Simulation summary

When B1 lanthanum monoselenide is calculated with r2SCAN+rVV10, the net spin moment is 0.0 μ_B/atom.

We ran PBE electron-phonon scattering with PBE bands corrected to HSE06, in an energy-diffusion equation on 20 µm of 2H-AlGaN2, doped to 2.8e16 cm⁻³ and found that its v$_{drift}$ of electrons at breakdown is 0.823 10⁷ cm/s.

We ran r2SCAN+rVV10 on Mo$_6$Se$_8$Sn (R$\bar{3}$) and found that its net spin moment is 0.0 μ_B/atom.

When CdNa$_2$S$_2$ (Ibam) is calculated with HSE06, the calculated minimum direct band gap is 2.73 eV.

We ran r2SCAN on BaCl$_6$LaNa (P3) and found that its calculated bandgap energy is 4.3 eV.

When B$_2$InTi$_2$ (P$\bar{6}$m2) is calculated with PBE, the E$_{form}$ is -0.7 eV/atom.

We ran r2SCAN on tetragonal strontium titanium oxide and found that its ion-clamped dielectric constant (r²SCAN) is 5.65. Experimentally, SrTiO3 (cubic perovskite, Pm-3m) has an electronic permittivity of 5.1 (single crystal, ellipsometry).

We ran RPBE on the (110) surface of IrGeAs (Pmn21) and found that its adsorption energy of atomic hydrogen at the GGA-RPBE level is -0.47 eV.

We ran r2SCAN on the (001) surface of LaOs2Si2 (I4/mmm) and found that its γ$_{surf}$ is 1.4 J m⁻².

When S$_4$Zr$_3$ (I4/mmm) is calculated with r2SCAN+rVV10, the V/N is 19 Å³ per atom.

We ran r2SCAN on Pt$_2$RhZn (P2/m) and found that its crystal density is 16.11 g/cc, its atomisation energy per atom is 4.86 eV/atom and its electronic DOS g(E$_F$) is 0.911 per eV per atom.

When SnS:Tl ([Tl] = 10^18.72 cm⁻³, growth temperature 400 °C, anion share 1) is calculated with VASP (PBEsol with hybrid band edges) (remark: an upper limit), the log10 of the compensating charge concentration in cm⁻³ is 12.

When Sr3Sc2O6 (I4/mmm) is calculated with r2SCAN, the V/N is 15 Å³ per atom.

We ran r2SCAN on AsSTb (Pnma) and found that its weighted surface energy of the Wulff shape is 0.73 J m⁻², its surface area fraction of the dominant form on the equilibrium crystal shape is 51 %, its flatness of the Wulff construction is 1.21, its Wulff shape elongation is 1.09, its Wulff crystal sphericity is 0.90 and its formation energy E$_f$ of 5 nm NPs is -1.691 eV/atom.

We ran PBE on the +0.5%-strained surface with HO–Si(O)–Si–SH dimers and found that its destabilisation due to strain and steric congestion is 0.66 eV per dimer and its ionisation energy is 5.05 eV.

When ordered Na$_{0.25}$Li$_{0.75}$H (Cmmm) is calculated with r2SCAN, the crystal density is 1.04 g/cc, the E$_{hull}$ (compound itself excluded from the hull) is 43 meV atom⁻¹ and the atomisation energy per atom is 2.27 eV/atom.

When tetragonal sodium aluminium hydride is calculated with HSE06, the calculated minimum direct band gap is 5.99 eV.

When lithium metaplumbate (C2/m) is calculated with r2SCAN+rVV10, the crystal density is 6.98 g/cc, the E$_{hull}$ (compound itself excluded from the hull) is 9 meV atom⁻¹ and the atomisation energy per atom is 4.10 eV/atom.

We ran r2SCAN on Al$_7$Ca$_6$Cu$_{16}$ (Fm$\bar{3}$m) and found that its E$_{form}$ is -0.2 eV/atom.

When 4H-SiC, doped with 10^20.08 cm⁻³ Al, grown at 2030 °C with anion share 1 and 10^−1 bar of hydrogen is calculated with HSE06 defect energies in mass action (remark: hydrogen from H2 or its compound with the anion, whichever gives it the lower chemical potential), the log10 of the p-type carrier density in 1/cm³ is 19.03, the log10 of the compensating charge concentration in cm⁻³ is 17.03 and the μ − μ$_{sat}$ is -0.0296 eV.

When orthorhombic perovskite potassium calcium fluoride is calculated with r2SCAN+rVV10, the crystal density is 2.78 g/cc, the E$_{hull}$ (compound itself excluded from the hull) is 8 meV atom⁻¹ and the atomisation energy per atom is 4.91 eV/atom. When KCaF3 (Pnma) is measured, the density is 2.67 g/cm³ (single crystal, laser host, lightly Yb-doped).

We ran r2SCAN on Cu$_5$Se$_3$Tl (P4/mmm) and found that its V/N is 18 Å³ per atom.

When a (101)-oriented LaPdSn surface (Pnma) is calculated with r2SCAN+rVV10, the γ$_{surf}$ is 1.0 J m⁻².

We ran VASP (PBE+U) on the lithium–oxygen defect pair in the Al$_6$Ga$_{30}$N$_{36}$ lattice and found that its level position in the gap, E$_t$ − E$_{VBM}$ is 1.057 eV, its activation energy for hole capture is 0.135 eV, its decimal logarithm of the coefficient of hole capture is -6.04 cm³/s and its DLTS peak position is 447 K.

When CoITe (Pmmn) is calculated with r2SCAN+rVV10 (remark: the magnetic order is undecided), the net spin moment is 0.0 μ_B/atom.

When zirconium monochloride (R$\bar{3}$m) is calculated with r2SCAN+rVV10, the V/N is 23 Å³ per atom. As measured, it has a volume of 22.37 Å³/atom (diffraction).

When a H interstitial defect (H$_{\mathrm{i}}$) in rosiaite-type strontium metaantimonate is calculated with r2SCAN, against HSE06's band edges, the acceptor ionisation energy (E$_A$ − E$_V$) is 4.83 eV.

When Cd/Te co-doped InSe (Cd: 10^17.35 cm⁻³, Te: 10^20.5 cm⁻³, growth temperature: 650 °C, anion share: 0.85) is calculated with VASP (PBEsol with hybrid band edges), the log10 of the p-type carrier density in 1/cm³ is 1.038, the log10 of the compensating charge concentration in cm⁻³ is 17.77, the log₁₀ of the solute saturation concentration in cm⁻³ is 18.29 and the μ − μ$_{sat}$ is -0.207 eV.

We ran r2SCAN+rVV10 on Au$_2$Hf (I4/mmm) and found that its E$_{form}$ is -0.6 eV/atom.

When La3Pd4Zn4 (Immm) is calculated with r2SCAN, the V/N is 20 Å³ per atom.

We ran r2SCAN on MgSc3W6N12 (P312) and found that its crystal density is 10.06 g/cc, its E$_{hull}$ (compound itself excluded from the hull) is 3 meV atom⁻¹, its atomisation energy per atom is 6.62 eV/atom and its electronic DOS g(E$_F$) is 0.08 per eV per atom.

When the (100) surface of ThRhGeSi2 (I4mm) is calculated with RPBE, the adsorption energy of atomic hydrogen at the GGA-RPBE level is 0.15 eV, the *CH$_3$ adsorption energy ΔE from RPBE is 0.79 eV and the relative adsorption energy E$_{ad}$(H) − E$_{ad}$(CH$_3$) at the RPBE level is -0.64 eV.